First-principles data

monoclinic Si2GeO6 [C2] by MACE-MPA-0+D3(BJ) (machine-learned potential) → volume 13 Å³/atom
GeSi5N8 [I-4] by SevenNet-l3i5 (machine-learned potential) → volume 10 Å³/atom
orthorhombic Sc-Hf-Nb compound ScHf2Nb [Pmm2], ε_biax = +1.5% in the (001) plane by DFT (PBE) → volume 22 Å³/atom
tetragonal AuGaO2 (gold gallium oxide) [P4/mmm] by r2SCAN+D3(BJ) → volume 13 Å³/atom
rhombohedral SrTiNi2Sb2 (strontium titanium nickel antimonide) [R3m] by MACE-MPA-0 (machine-learned potential) → volume 22 Å³/atom
stannite-type copper zinc germanium selenide by PBE+D3(BJ) → volume 22 Å³/atom [lab value: volume 21.73 Å³/atom (diffraction)]
monoclinic ordered CdS0.25Se0.5Te0.25 [Pm] by DFT (PBE) → volume 30 Å³/atom
WMo2 [Fmmm], +2% uniaxial strain along [010] by EAM (force field) → volume 16 Å³/atom
MgCdZnO3 [P3m1], +4.5% uniaxial strain along [0001] by PET-OMAD-S (machine-learned potential) → volume 13 Å³/atom
rhombohedral Ta-W compound TaW3 [R-3m] by EAM (force field) (remark: doubtful: it relaxed to a cell whose proportions differ from the given one's by over 8%) → volume 18 Å³/atom
orthorhombic ordered In0.5Ga0.5Te [I222] by PET-MAD-S 1.6 (machine-learned potential) → volume 31 Å³/atom
β-MoGe2 [I4/mmm], -0.5% biaxial strain in the (001) plane by CHGNet 0.3.0 (machine-learned potential) → volume 15 Å³/atom [lab value: unstrained MoGe2 (Pnma): volume 15.65 Å³/atom (diffraction)]
orthorhombic ordered Mg0.75Zn0.25O [Cmmm] by DFT (PBEsol) → volume 9 Å³/atom
rock-salt lead telluride by r2SCAN meta-GGA → volume 35 Å³/atom [lab value: volume 33.60 Å³/atom (diffraction)]
triclinic sodium manganese dioxide [P-1], external pressure of 4.5 GPa by DFT (PBE) → volume 11 Å³/atom [lab value: NaMnO2 (C2/m) at ambient pressure: volume 10.70 Å³/atom (diffraction)]
trigonal ordered Ge0.625Si0.375 [P3m1], external pressure of 0.5 GPa by DFT (PBE) → volume 22 Å³/atom
trigonal In2Ga3BN6 [P3m1] by GFN1-xTB (tight binding) → volume 13 Å³/atom
trigonal In2AlSb2As [P3m1] by PET-OMat-S (machine-learned potential) → volume 32 Å³/atom
trigonal CdHgBeTe3 (cadmium mercury beryllium telluride) [P3m1] by DFT (PBE) → volume 32 Å³/atom
NdFe4P4 [I4/m] by DFT (PBE) → volume 14 Å³/atom
monoclinic ordered MoSe0.75Te1.25 [Pm] by r2SCAN+D3(BJ) → volume 24 Å³/atom
orthorhombic AgAsS [Pnma] by DFT (PBE) → volume 24 Å³/atom
antifluorite rubidium selenide by r2SCAN meta-GGA → volume 44 Å³/atom [lab value: volume 42.97 Å³/atom (diffraction)]
tetragonal Pt2Ag2AlAs (platinum silver aluminum arsenide) [P4mm], ε_biax = +0.5% in the (100) plane by PET-OMat-S (machine-learned potential) → volume 18 Å³/atom